Simulation summary

[HSE06] LuScCu2O2Se2 (space group P4mm), at 20 GPa: theoretical smallest direct gap = 3.011 eV
[HSE06] Ag2 Mg1 S2 (space group P21/c, #14): theoretical smallest direct gap = 1.035 eV
[HSE06] Ge1 Sb2 Se4, ultrathin sheet: theoretical smallest direct gap = 0.646 eV
[LDA] Cd1 Te1 (space group P-3m1, #164): theoretical smallest direct gap = 0.692 eV; vs measured: Cd1 Te1 (sphalerite, F-43m): band gap 1.5 eV (at Γ)
[r²SCAN] Al2PAs (space group R3m), -1.6% biaxial strain in the (10-10) plane: theoretical smallest direct gap = 2.504 eV
[HSE06+D3] β-InSe, uniaxial ε_[0001] = +2%, ε_⊥ = 0: theoretical smallest direct gap = 1.389 eV; vs measured: unstrained InSe (P63/mmc): band gap 1.28 eV
[GLLB-SC] Al1 P1 Rb1 (space group C2/m, #12), under uniaxial strain of +1.6% in the [010] direction: theoretical smallest direct gap = 1.945 eV
[WC] ordered Mg0.25Cd0.25Zn0.5O (space group Pm, #6): theoretical smallest direct gap = 0.754 eV
[LDA] C8H6N2S6 (space group P21/c, #14), under 1.5 GPa: theoretical smallest direct gap = 0.514 eV
[HSE06] O3 Pd1 Te1 (space group P21/m, #11), under biaxial strain of +2% in the (001) plane, other dimensions fixed: theoretical smallest direct gap = 2.574 eV, median energy of the optical transitions = 7.160 eV
[B1WC] O7 Pb1 Ti3 (space group P21/m, #11), uniaxial ε_[010] = +3%, ε_⊥ = 0: theoretical smallest direct gap = 3.662 eV
[DD-r2SCANH] ordered Ba0.5Sr0.5Sc2O4 (space group P-31m, #162), fixed BaSrAl4O8 cell: theoretical smallest direct gap = 7.191 eV
[rVV10] Ge1 S2 (space group P42/nmc, #137), uniaxial ε_[001] = +3%, ε_⊥ = 0: theoretical smallest direct gap = 0.961 eV
[PBE0] HgGaBr4 (space group P-1), +4.5% biaxial strain in the (001) plane: theoretical smallest direct gap = 4.204 eV
[PBEsol] Y3GaO6 (space group Cmc21), +0.8% uniaxial strain along [100]: theoretical smallest direct gap = 3.803 eV; vs measured: unstrained Y3GaO6 (Cmc21): band gap 5.49 eV (powder, UV-visible absorption)
[HSE06] Hf1 S1 Se5 Sn2 (space group P3m1, #156): theoretical smallest direct gap = 1.645 eV, hole mass (harmonic mean over directions) = 0.514 m_e